First-principles data

formula; space group; system; method; remark; result; measured
monoclinic BiCl₅Hg₄S₂; P2₁, No. 4; -; PBE0-1/3; -; "computed widest gap near the Fermi level 4.501 eV; computed gap between filled and empty levels 4.501 eV"; band gap 2.52 eV (powder, diffuse reflectance)
Li4Ti5O12; C2/c; Ga substituting for Ti (site 1 of 3), 1 in 10; DD-r2SCANH; doubtful; computed widest gap near the Fermi level 3.428 eV; Li4Ti5O12 (alloy, Fd-3m): band gap 3.14 eV (film, 295 K, spectroscopic ellipsometry)